## orthorhombic scandium niobate (Cmmm, #65)
DFT-HSE06 results
calculated Eg: 3.6 eV
experimental value: ScNbO4 (monoclinic wolframite-type, P2/c): band gap 4.8 eV (powder, UV-vis diffuse reflectance)

## Ti2Ta2Si3Ge (Pm)
optB88-vdW results
remark: doubtful: it includes the strain energy of another functional's geometry
enthalpy of formation: -0.3 eV per atom